{"compound": "PbSn4SeTe4", "space_group": "I4mm, #107", "system": "+3% (100) biaxial strain", "method": "r²SCANh", "volume [Å³/atom]": 33.6}
{"compound": "CaMgCd2O4", "space_group": "Cmmm, #65", "method": "DFT (PBEsol)", "remark": "doubtful", "hole mass (harmonic mean over directions) [m_e]": 0.700}
{"compound": "NbVRu", "space_group": "I4mm, #107", "method": "r²SCAN+SOC", "density of states within about 0.2 eV of the Fermi level [states/eV per atom]": 0.782, "mean Fermi velocity [10⁵ m/s]": 4.155}
{"compound": "Cs2LiInF6", "space_group": "P-3m1, #164", "system": "[11-20], [0001] shear strain component = +0.75%", "method": "DFT (PBEsol)", "theoretical band gap [eV]": 5.58}
{"compound": "MoCo", "space_group": "P4/mmm", "system": "+1% biaxial strain in the (001) plane", "method": "HSE06 hybrid DFT", "lowest optical phonon at the zone centre (negative if imaginary) [cm⁻¹]": 171.0}
{"compound": "GaBPSb", "space_group": "I212121", "method": "HSE06 hybrid DFT", "volume [Å³/atom]": 18.8}
{"compound": "Hf2SiO", "space_group": "P6_3/mmc, #194", "system": "+1.5% equibiaxial strain in (0001), other strain components zero", "method": "PET-OMat-S (machine-learned potential)", "remark": "without LO-TO splitting", "highest zone-center phonon [cm-1]": 373}
{"compound": "NbIrCo2", "space_group": "P4/mmm, #123", "system": "+0.8% (110) biaxial strain", "method": "DFT (PBEsol)", "theoretical band gap [eV]": 0.00}
{"compound": "CaRhCoP2", "space_group": "I-4m2", "method": "DFT (PBEsol)", "magnetic moment [μB/atom]": 0.11}
{"compound": "Ti3RePd2", "space_group": "P4/mmm, #123", "method": "DFT-LDA", "formation energy [eV/atom]": -0.55}
{"compound": "In2Al2PSb3", "space_group": "R3m, #160", "method": "DFT-LDA", "formation energy [eV/atom]": -0.14}
{"compound": "HfSn2GeO8", "space_group": "Cmmm", "method": "PET-OMAD-S (machine-learned potential)", "volume [Å³/atom]": 11.5}
{"compound": "Ba2Sr3Pd", "space_group": "Immm, #71", "method": "MS0", "volume [Å³/atom]": 51.9}
{"compound": "SrCaF2", "space_group": "R-3m, #166", "method": "WC", "theoretical band gap [eV]": 0.00}
{"compound": "GaAl3N2P2", "space_group": "P3m1", "method": "MS1", "volume [Å³/atom]": 15.5}
{"compound": "CsTl2NbTe4", "space_group": "I-42m, #121", "method": "DFT (PBEsol)", "volume [Å³/atom]": 37.8}
{"compound": "HfVGa", "space_group": "Imma", "method": "HSE06 hybrid DFT", "theoretical band gap [eV]": 0.00}
{"compound": "KRhSe2", "space_group": "R-3m, #166", "method": "vdW-DF3-opt2", "hole mass (harmonic mean over directions) [m_e]": 1.181}
{"compound": "Ta3Ni", "space_group": "P4/mmm, #123", "method": "HSE06 hybrid DFT", "formation energy [eV/atom]": -0.01}
{"compound": "Li2InAlS4", "space_group": "I-42m", "method": "mBEEF", "remark": "doubtful: it includes the strain energy of another functional's geometry", "formation energy [eV/atom]": -1.30}
{"compound": "SnTiO3", "space_group": "P2_1/m, #11", "system": "-2.4% (010) biaxial strain", "method": "rVV10", "remark": "without LO-TO splitting", "highest zone-center phonon [cm-1]": 758, "measured": "unstrained SnTiO3 (R-3): highest zone-centre phonon = 706 cm⁻¹ (powder, 300 K, Raman)"}
{"compound": "SiGe3", "space_group": "Cmcm", "method": "r2SCAN meta-GGA", "volume [Å³/atom]": 22.1}
{"compound": "RbPtO6Cl", "space_group": "P312, #149", "method": "DFT (PBEsol)", "formation energy [eV/atom]": -0.33}
{"compound": "Rb2PN5", "space_group": "Fmmm, #69", "method": "DD-PBE0", "theoretical band gap [eV]": 4.99}
{"compound": "CsBe4P3", "space_group": "P4/mmm", "method": "MACE-MPA-0 (machine-learned potential)", "volume [Å³/atom]": 17.0}
{"compound": "Zr2TeSe6", "space_group": "C2/m", "method": "DFT (PBEsol)", "formation energy [eV/atom]": -0.89}
{"compound": "TaVWRu", "space_group": "P4mm", "system": "-4.5% uniaxial strain along [110], other dimensions held", "method": "HSE06 hybrid DFT", "density of states within about 0.2 eV of the Fermi level [states/eV per atom]": 0.283, "mean Fermi velocity [10⁵ m/s]": 4.645, "energy relative to the unstrained cell [meV/atom]": 44.40, "uniaxial stress, positive in tension [GPa]": -21.56}
{"compound": "Ca2GaIO6", "space_group": "R3, #146", "method": "DFT (PBEsol)", "volume [Å³/atom]": 14.5}
{"compound": "Al2AsSb", "space_group": "P3m1, #156", "system": "at 0.5 gigapascals", "method": "PBEsol on HSE06 bands + SOC", "electron mobility at 300 K (mean over directions) [cm²/(V s)]": 3038, "electron mobility at 300 K (in the basal plane) [cm²/(V s)]": 3275, "electron mobility at 300 K (along c) [cm²/(V s)]": 2564, "hole mobility at 300 K (mean over directions) [cm²/(V s)]": 675.2, "hole mobility at 300 K (in the basal plane) [cm²/(V s)]": 924.2, "hole mobility at 300 K (along c) [cm²/(V s)]": 177.2}
{"compound": "Tl2Ga3P3S3", "space_group": "Pm, #6", "method": "PET-OMAD-S+D3(BJ) (machine-learned potential)", "remark": "without LO-TO splitting", "highest zone-center phonon [cm-1]": 393}
{"compound": "SnSi4C", "space_group": "Imm2, #44", "system": "at 12 gigapascals", "method": "HISS", "density of states within about 0.2 eV of the Fermi level [states/eV per atom]": 0.045}
{"compound": "InGaAl2N4", "space_group": "P-42m", "method": "r2SCAN meta-GGA", "remark": "without LO-TO splitting", "highest zone-center phonon [cm-1]": 691}